TiNbRu₂ (#123), point defect Mn_Ru, 1 in 16 by DFT-PBEsol → lattice parameter along the a axis 4.366 Å, c 3.092 Å, average distance from the dopant site to its 8 nearest neighbors 2.616 Å, lattice volume change on a per-atom basis -0.640 %
RbLaS₂ (#166) by DFT-PBEsol → lattice parameter along the a axis 4.267 Å, c 22.62 Å; vs experiment: a = 4.296 Å (X-ray diffraction)